Calculations on GeSiO4 (P21) (at 8 GPa) with GLLB-SC yield an electron effective mass of 0.55 m_e. With GGA-PBE, we obtain for Hg2MgZn3Se6 (Cc) a volume of 27 Å³/atom. Calculations on trigonal Ti2Co2NiSi4 (P3m1) (+1.5% biaxial strain in the (11-20) plane) with MACE-MPA-0 (machine-learned potential) yield a volume of 14 Å³/atom. With DFT-LDA, we obtain for trigonal PbHgSe2 (P3m1) a volume of 32 Å³/atom. Calculations on clinoenstatite (magnesium metasilicate) (P2_1/c) with rigid-ion Morse (force field) yield a volume of 11 Å³/atom. In the lab, it shows a volume of 10.39 Å³/atom (diffraction). With GGA-PBEsol, we obtain for orthorhombic Ca3SiSe (Imma) a bulk modulus of 36 GPa. With Tersoff (force field), we obtain for monoclinic silicon dioxide (SiO2) (C2/c) (+0.8% biaxial strain in the (010) plane) an energy relative to the unstrained cell of 0.750 meV/atom and a mean in-plane stress, positive in tension of 0.947 GPa. Calculations on α-titanium (P6_3/mmc) (+2.4% biaxial strain in the (0001) plane, other dimensions held) with GFN1-xTB (tight binding) (remark: without LO-TO splitting) yield a highest zone-center phonon of 292 cm-1. With GLLB-SC, we obtain for a 2D form of Sn3S4Se2 (+0.5% biaxial strain in its plane) a hole mass (harmonic mean over directions) of 0.526 m_e. Calculations on orthorhombic TaRu3O8 (Cmmm) with WC yield a theoretical band gap of 0.0 eV. Calculations on orthorhombic IrPtGe2 (Pmn2_1) (+0.8% biaxial strain in the (001) plane) with r2SCAN meta-GGA yield a volume of 16 Å³/atom. With GGA-PBE, we obtain for hexagonal Zr2Ti2Fe5Ni3 (P6_3/mmc) a formation energy of -0.3 eV/atom. Calculations on monoclinic AlGaSbAs (Cm) with PET-OMat-S (machine-learned potential) yield a shear modulus (Hill average) of 32.13 GPa, a Young's modulus (Hill average) of 80.29 GPa, a Poisson's ratio (Hill average) of 0.249, a Vickers hardness (empirical estimate) of 4.851 GPa, a longitudinal speed of sound in a polycrystal of 4.609 km/s and a transverse speed of sound in a polycrystal of 2.663 km/s. With AM05, we obtain for monoclinic hafnia (P2_1/c) a volume of 11 Å³/atom. Measurements on it find a volume of 11.53 Å³/atom (diffraction). With r2SCAN meta-GGA, we obtain for PbGe (F-43m) a density of states within about 0.2 eV of the Fermi level of 0.145 states/eV per atom. Calculations on TiGa2AlP4 (Pm) with PET-OMat-S (machine-learned potential) yield a bulk modulus of 73 GPa. With r2SCAN meta-GGA, we obtain for hexagonal KZnAs (P6_3/mmc) (remark: doubtful: it includes the strain energy of another functional's geometry) a formation energy of -0.6 eV/atom. Calculations on Hg2SSe (P3m1) (-0.75% biaxial strain in the (0001) plane) with PBE0 yield a theoretical band gap of 0.0 eV. With DFT-LDA, we obtain for MnCoPtPd (Pmmm) a formation energy of 0.0 eV/atom. With GGA-PBEsol, we obtain for hexagonal Zn2In2O5 (P6_3/mmc) (+3% biaxial strain in the (0001) plane) a lattice constant a of 3.538 Å, a lattice constant c of 22.19 Å, a density of 6.078 g/cm³, a mean distance to the nearest neighbour of 2.039 Å, a shortest distance from O to its first shell of neighbours of 1.953 Å and a longest distance from O to its first shell of neighbours of 2.149 Å. In experiments on unstrained Zn2In2O5 ((1,2)-type, P63/mmc), a = 3.376, c = 23.15 Å. With PET-OMAD-S (machine-learned potential), we obtain for rhombohedral ordered PbS0.5Te0.5 (R-3m) a bulk modulus of 48 GPa. With CHGNet 0.3.0 (machine-learned potential), we obtain for orthorhombic HfTaSi (Amm2) (-1.5% uniaxial strain along [010]) an energy relative to the unstrained cell of 0.807 meV/atom and a uniaxial stress, positive in tension of -0.949 GPa. With SevenNet-l3i5 (machine-learned potential), we obtain for cubic KCaZrBiO6 (F-43m) (on the lattice of KCaZrNbO6) a lowest optical phonon at the zone centre (negative if imaginary) of -223.4 cm⁻¹. With GGA-PBE, we obtain for hexagonal TiNbInC (P6_3mc) a density of states within about 0.2 eV of the Fermi level of 0.361 states/eV per atom. Calculations on trigonal InBN2 (P3m1) with HSE06 hybrid DFT yield a theoretical band gap of 1.9 eV. Calculations on tetragonal Pt3Ni3Sn2 (P-4m2) (-2.4% uniaxial strain along [110]) with GGA-PBEsol (remark: doubtful) yield a density of states within about 0.2 eV of the Fermi level of 0.384 states/eV per atom. With HSE06@PBE, we obtain for monoclinic lithium gallium sulfide (LiGaS2) (P2_1) a theoretical band gap of 3.5 eV. Experimentally, LiGaS2 (orthorhombic Pna21) has a band gap of 4.15 eV (single crystal, optical absorption). Calculations on hexagonal Cu2SbBi (P-6m2) with PET-OMat-S (machine-learned potential) yield a lowest optical phonon at the zone centre (negative if imaginary) of 60.89 cm⁻¹. With GGA-PBE, we obtain for cubic BZO (Pm-3m) (started as Amm2) a density of 6.042 g/cm³, a mean distance to the nearest neighbour of 2.293 Å, a lattice constant a of 4.236 Å and a shortest distance from Zr to another atom of 2.118 Å. Experiment gives it a density of 6.26 g/cm³ (cubic, theoretical density) and a = 4.185 Å (cubic). With r2SCAN meta-GGA, we obtain for hexagonal PtAu (P-6m2) (-1% uniaxial strain along [0001]) a mean transverse strain of 0.312 %. With MACE-MPA-0 (machine-learned potential), we obtain for Mg2ZrSnO6 (P4/mmm) a lowest optical phonon at the zone centre (negative if imaginary) of -215.6 cm⁻¹. With PBE+D3(BJ), we obtain for hexagonal PNbC2 (P6_3mc) a density of 5.370 g/cm³, a mean distance to the nearest neighbour of 1.854 Å, a lattice constant a of 3.011 Å, a lattice constant c of 11.65 Å and a mean distance from the P site to its 3 nearest neighbours of 1.813 Å.